* MnFe2N [I4/mmm, #139]: r2SCAN meta-GGA largest atomic moment 3.28 μB, magnetisation 0.51 T, size of the spin polarisation at Fermi level 28 %, lead of parallel spins over the best other order -54 meV per magnetic atom
* Mn4Se5 [C2/m]: r2SCAN meta-GGA largest atomic moment 4.26 μB, magnetisation 1.10 T, size of the spin polarisation at Fermi level 100 %, lead of parallel spins over the best other order 34 meV per magnetic atom
* MnCoP [P-62m, #189]: DFT (PBE) largest atomic moment 2.66 μB, magnetisation 1.04 T, size of the spin polarisation at Fermi level 37 %, lead of parallel spins over the best other order 91 meV per magnetic atom; vs lab value: MnCoP (Pnma): saturation moment per atom = 1.01 μB (powder, magnetization)
* V2O3F [Pc]: PBE+U largest atomic moment 1.47 μB, magnetisation 0.55 T, lead of parallel spins over the best other order 6 meV per magnetic atom
* GdRh2Si [Pnma, #62]: r2SCAN meta-GGA (remark: the magnetic order is undecided) largest atomic moment 7.02 μB, magnetisation 1.23 T, size of the spin polarisation at Fermi level 4 %, lead of parallel spins over the best other order 1 meV per magnetic atom
* SrCaCr2P2 [P4mm, #99]: r2SCAN meta-GGA largest atomic moment 3.45 μB, magnetisation 0.00 T, size of the spin polarisation at Fermi level 0.0 %, lead of parallel spins over the best other order -379 meV per magnetic atom
* Y2Co3Sn [P6_3/mmc, #194]: DFT (PBEsol) largest atomic moment 0.68 μB, magnetisation 0.00 T, size of the spin polarisation at Fermi level 0.0 %, lead of parallel spins over the best other order -11 meV per magnetic atom
* Eu6N3Br2F [P-3m1, #164]: r2SCAN meta-GGA (remark: the magnetic order is undecided) largest atomic moment 6.67 μB, magnetisation 1.97 T, size of the spin polarisation at Fermi level 100 %, lead of parallel spins over the best other order 0.0 meV per magnetic atom
* cubic perovskite barium ruthenate: r2SCAN meta-GGA largest atomic moment 1.20 μB, magnetisation 0.39 T, size of the spin polarisation at Fermi level 60 %, lead of parallel spins over the best other order 82 meV per magnetic atom; vs lab value: saturation moment per atom = 0.16 μB (3C cubic perovskite)
* trimanganese silicide (Mn3Si) [P6_3/mmc, #194]: r2SCAN meta-GGA largest atomic moment 3.35 μB, magnetisation 0.55 T, size of the spin polarisation at Fermi level 21 %, lead of parallel spins over the best other order -83 meV per magnetic atom; vs lab value: Mn3Si (Fm-3m): ordered moment = 0.19 μB (single crystal, for Mn, single-crystal neutron diffraction)
* K8GdBi [P4/nmm, #129]: r2SCAN meta-GGA largest atomic moment 7.18 μB, magnetisation 0.13 T, size of the spin polarisation at Fermi level 11 %
* CuCoTiO4 [Imma]: r2SCAN meta-GGA largest atomic moment 2.43 μB, magnetisation 0.00 T